YInGa4Al2N8 [Pm] (+1.2% uniaxial strain along [100]) was studied in PBEsol, where its cell parameter a equals 5.768 Å, its b lattice parameter equals 3.256 Å, its lattice parameter c equals 10.58 Å, its D_calc equals 5.420 g/cc, its mean nearest-neighbor separation equals 1.948 Å and its distance from yttrium to the closest atom in its first coordination shell equals 2.123 Å.
Within PBEsol, HfTi2N3 [P-3m1] (+1.6% biaxial strain in the (11-20) plane) is found to have a cell parameter a of 3.089 Å, a lattice parameter c of 7.535 Å, a D_calc of 8.543 g/cc, a mean nearest-neighbor separation of 2.149 Å, a distance from hafnium to the closest atom in its first coordination shell of 2.207 Å and a maximum distance from Hf to its first-shell neighbors of 2.227 Å.
Fe2CoCu [P2/m] was studied in PBE, where its cell parameter a equals 4.419 Å, its b lattice parameter equals 2.524 Å, its lattice parameter c equals 4.425 Å, its D_calc equals 8.386 g/cc, its mean nearest-neighbor separation equals 2.524 Å and its interaxial angle β in the conventional cell equals 110.0 degrees.
Ag2In2SeTe3 [C2] (-2.4% biaxial strain in the (001) plane) was studied in PBEsol, where its cell parameter a equals 13.63 Å, its b lattice parameter equals 6.187 Å, its lattice parameter c equals 6.486 Å, its D_calc equals 6.134 g/cc, its mean nearest-neighbor separation equals 2.648 Å and its distance from tellurium to the closest atom in its first coordination shell equals 2.714 Å.
orthorhombic CaCO₃ [No. 40] (under an applied pressure of 2.5 GPa) was studied in PBE, where its cell parameter a equals 8.528 Å, its b lattice parameter equals 6.337 Å, its lattice parameter c equals 4.545 Å, its D_calc equals 2.706 g/cc, its mean nearest-neighbor separation equals 1.507 Å and its distance from oxygen to the closest atom in its first coordination shell equals 1.293 Å. Experimentally, CaCO3 (Ama2) has a = 8.491, b = 6.391, c = 4.503 Å (diffraction, on the paper's own axes). Experimentally, CaCO3 (calcite (Iceland spar), R-3c) at ambient pressure has a density of 2.7 g/cm³ (290 K).
Within PBEsol, YBiSbO4Br [I4/mmm] is found to have a cell parameter a of 5.401 Å, a lattice parameter c of 17.95 Å, a D_calc of 7.148 g/cc, a mean nearest-neighbor separation of 2.320 Å, a distance from yttrium to the closest atom in its first coordination shell of 2.354 Å and a maximum distance from Y to its first-shell neighbors of 2.354 Å.
Within PBE, monoclinic magnesium manganese zinc nitride (MgMnZnN₃) [No. 9] (spin-polarized, FM) is found to have a cell parameter a of 9.705 Å, a b lattice parameter of 5.621 Å, a lattice parameter c of 5.181 Å, a D_calc of 4.387 g/cc, a mean nearest-neighbor separation of 1.865 Å and an interaxial angle β in the conventional cell of 90.00 degrees.
Within PBE, Sc4GaN5 [C2/m] (-1% biaxial strain in the (100) plane) is found to have a cell parameter a of 10.47 Å, a b lattice parameter of 3.135 Å, a lattice parameter c of 7.661 Å, a D_calc of 4.793 g/cc, a mean nearest-neighbor separation of 2.200 Å and a distance from gallium to the closest atom in its first coordination shell of 2.175 Å.
Within PBEsol, monoclinic strontium zirconium ruthenium oxide (Sr₂ZrRuO₆) [No. 12] (ε_[100] = -0.75%, uniaxial) is found to have a cell parameter a of 9.696 Å, a b lattice parameter of 5.652 Å, a lattice parameter c of 5.686 Å, a D_calc of 6.033 g/cc, a mean nearest-neighbor separation of 2.094 Å and a distance from ruthenium to the closest atom in its first coordination shell of 1.969 Å.
Within PBEsol, rhombohedral Si₃GeO₈ [No. 148] (+3% equibiaxial strain in (0001)) is found to have a cell parameter a of 6.661 Å, a lattice parameter c of 7.450 Å, a D_calc of 4.958 g/cc, a mean nearest-neighbor separation of 1.822 Å, a distance from silicon to the closest atom in its first coordination shell of 1.779 Å and a maximum distance from Si to its first-shell neighbors of 1.923 Å.
Within PBEsol, rhombohedral copper gold zinc germanide (CuAuZn₂Ge₂) [No. 160] (ε_[0001] = -1%, uniaxial) is found to have a cell parameter a of 4.152 Å, a lattice parameter c of 20.43 Å, a D_calc of 8.762 g/cc, a mean nearest-neighbor separation of 2.479 Å, a distance from germanium to the closest atom in its first coordination shell of 2.416 Å and a maximum distance from Ge to its first-shell neighbors of 3.099 Å.
hexagonal lead zinc sulfide (PbZnS₂) [No. 187] (under an applied pressure of 1.5 GPa) was studied in rev-vdW-DF2, where its cell parameter a equals 3.852 Å, its lattice parameter c equals 16.35 Å, its D_calc equals 5.322 g/cc, its mean nearest-neighbor separation equals 2.454 Å, its distance from zinc to the closest atom in its first coordination shell equals 2.231 Å and its maximum distance from Zn to its first-shell neighbors equals 2.231 Å.
Within PBE, orthorhombic indium gallium nitride (InGaN₂) [No. 31] is found to have a cell parameter a of 3.387 Å, a b lattice parameter of 5.945 Å, a lattice parameter c of 5.479 Å, a D_calc of 6.398 g/cc, a mean nearest-neighbor separation of 2.013 Å and a distance from gallium to the closest atom in its first coordination shell of 1.949 Å.
Within PBE, rhombohedral titanium bismuth scandium oxide (TiBiSc₂O₆) [No. 155] (under an applied pressure of 2 GPa) is found to have a cell parameter a of 5.593 Å, a lattice parameter c of 13.99 Å, a D_calc of 5.820 g/cc, a mean nearest-neighbor separation of 2.003 Å, a distance from titanium to the closest atom in its first coordination shell of 1.861 Å and a maximum distance from Ti to its first-shell neighbors of 1.861 Å.
hexagonal gallium selenide (GaSe) [No. 187] was studied in PBE+D3(BJ), where its cell parameter a equals 3.773 Å, its lattice parameter c equals 15.84 Å, its D_calc equals 5.056 g/cc, its mean nearest-neighbor separation equals 2.460 Å, its distance from selenium to the closest atom in its first coordination shell equals 2.476 Å and its maximum distance from Se to its first-shell neighbors equals 2.477 Å. As measured, it has a = 3.755, c = 15.946 Å (ε (2H)). As measured, GaSe (hexagonal) has a density of 5.03 g/cm³ (300 K).
Within PBEsol, monoclinic sodium nickel oxide (NaNiO₂) [No. 14] (+1% equibiaxial strain in (001)) is found to have a cell parameter a of 5.457 Å, a b lattice parameter of 3.036 Å, a lattice parameter c of 5.007 Å, a D_calc of 4.765 g/cc, a mean nearest-neighbor separation of 1.999 Å and a distance from sodium to the closest atom in its first coordination shell of 2.281 Å. In the lab, unstrained NaNiO2 (monoclinic low-temperature form, C2/m) shows a density of 4.72 g/cm³.
tetragonal magnesium cadmium zinc telluride (MgCd₂ZnTe₄) [No. 82] (+0.5% equibiaxial strain in (001)) was studied in PBE, where its cell parameter a equals 6.512 Å, its lattice parameter c equals 12.88 Å, its D_calc equals 5.018 g/cc, its mean nearest-neighbor separation equals 2.751 Å, its distance from magnesium to the closest atom in its first coordination shell equals 2.814 Å and its maximum distance from Mg to its first-shell neighbors equals 2.814 Å.
Within PBEsol, monoclinic LuScSi₂O₇ [No. 5] (-0.8% equibiaxial strain in (010)) is found to have a cell parameter a of 6.542 Å, a b lattice parameter of 8.693 Å, a lattice parameter c of 4.665 Å, a D_calc of 4.969 g/cc, a mean nearest-neighbor separation of 1.723 Å and a distance from silicon to the closest atom in its first coordination shell of 1.626 Å.
trigonal lutetium fluoride (LuF₃) [No. 164] (under an applied pressure of 12 GPa) was studied in PBEsol, where its cell parameter a equals 3.663 Å, its lattice parameter c equals 4.108 Å, its D_calc equals 8.068 g/cc and its mean nearest-neighbor separation equals 2.120 Å. Experiment gives LuF3 (Pnma) at ambient pressure a density of 8.44 g/cm³.
Within PBE+D3(BJ), tetragonal tin zinc oxide (SnZnO₂) [No. 99] is found to have a cell parameter a of 3.872 Å, a lattice parameter c of 4.453 Å, a D_calc of 5.373 g/cc and a mean nearest-neighbor separation of 2.069 Å.
Within PBE, Ga2Al2P3As [Amm2] (-1.2% uniaxial strain along [010]) is found to have a cell parameter a of 3.938 Å, a b lattice parameter of 7.777 Å, a lattice parameter c of 11.17 Å, a D_calc of 3.507 g/cc, a mean nearest-neighbor separation of 2.386 Å and a distance from aluminum to the closest atom in its first coordination shell of 2.366 Å.
Within PBE, monoclinic SnGeSi₂O₈ [No. 6] is found to have a cell parameter a of 4.409 Å, a b lattice parameter of 2.888 Å, a lattice parameter c of 8.986 Å, a D_calc of 5.449 g/cc, a mean nearest-neighbor separation of 1.851 Å and an interaxial angle β in the conventional cell of 90.10 degrees.
Within PBE, orthorhombic rubidium palladium selenide (Rb₂Pd₃Se₄) [No. 70] is found to have a cell parameter a of 6.473 Å, a b lattice parameter of 11.34 Å, a lattice parameter c of 28.14 Å, a D_calc of 5.187 g/cc and a mean nearest-neighbor separation of 2.765 Å. Experiment gives it a = 11.075, b = 27.094, c = 6.355 Å (orthorhombic Fddd, layered kagome, powder XRD, on the paper's own axes).
tetragonal Ge₅SiN₈ [No. 82] (-3% equibiaxial strain in (001)) was studied in PBE, where its cell parameter a equals 6.628 Å, its lattice parameter c equals 6.993 Å, its D_calc equals 5.442 g/cc, its mean nearest-neighbor separation equals 1.807 Å, its distance from silicon to the closest atom in its first coordination shell equals 1.759 Å and its maximum distance from Si to its first-shell neighbors equals 1.759 Å.
Within PBEsol, body-centered cubic Ta is found to have a cell parameter a of 3.282 Å, a D_calc of 17.00 g/cc and a mean nearest-neighbor separation of 2.843 Å. When Ta (Im-3m) is measured, a = 3.3 Å (bcc, bulk) and the density is 16.4 g/cm³ (near STP).
Within PBE+D3(BJ), trigonal Al₃B₅N₈ [No. 156] is found to have a cell parameter a of 2.619 Å, a lattice parameter c of 26.22 Å, a D_calc of 2.634 g/cc and a mean nearest-neighbor separation of 1.634 Å.
Within rev-vdW-DF2, hexagonal tin magnesium telluride (SnMgTe₂) [No. 187] (under an applied pressure of 4 GPa) is found to have a cell parameter a of 4.277 Å, a lattice parameter c of 17.19 Å, a D_calc of 4.857 g/cc, a mean nearest-neighbor separation of 2.753 Å, a distance from magnesium to the closest atom in its first coordination shell of 2.640 Å and a maximum distance from Mg to its first-shell neighbors of 2.786 Å.
tetragonal silver lanthanum niobium oxide (AgLaNb₂O₇) [No. 119] (under an applied pressure of 2.5 GPa) was studied in PBEsol, where its cell parameter a equals 3.863 Å, its lattice parameter c equals 20.80 Å, its D_calc equals 5.827 g/cc and its mean nearest-neighbor separation equals 2.018 Å.
hexagonal Na₃Sb [No. 194] was studied in PBEsol, where its cell parameter a equals 5.319 Å, its lattice parameter c equals 9.460 Å, its D_calc equals 2.733 g/cc and its mean nearest-neighbor separation equals 3.108 Å. In the lab, it shows a = 5.355, c = 9.496 Å (Na3As type) and a density of 2.67 g/cm³ (Na3As type).
Within PBEsol, AgMnO2 [Cmcm] (+3% biaxial strain in the (001) plane) is found to have a cell parameter a of 2.975 Å, a b lattice parameter of 5.630 Å, a lattice parameter c of 12.16 Å, a D_calc of 6.354 g/cc, a mean nearest-neighbor separation of 1.979 Å and a distance from silver to the closest atom in its first coordination shell of 2.064 Å.
rhombohedral MgCdSiGeO₆ [No. 146] (+2.25% equibiaxial strain in (0001)) was studied in PBE, where its cell parameter a equals 5.113 Å, its lattice parameter c equals 14.20 Å, its D_calc equals 5.167 g/cc, its mean nearest-neighbor separation equals 1.917 Å, its distance from germanium to the closest atom in its first coordination shell equals 1.949 Å and its maximum distance from Ge to its first-shell neighbors equals 1.975 Å.
rhombohedral magnesium zinc oxide (MgZnO₂) [No. 166] (+2% equibiaxial strain in (0001)) was studied in PBE, where its cell parameter a equals 3.102 Å, its lattice parameter c equals 14.64 Å, its D_calc equals 4.966 g/cc, its mean nearest-neighbor separation equals 2.157 Å, its distance from magnesium to the closest atom in its first coordination shell equals 2.146 Å and its maximum distance from Mg to its first-shell neighbors equals 2.146 Å.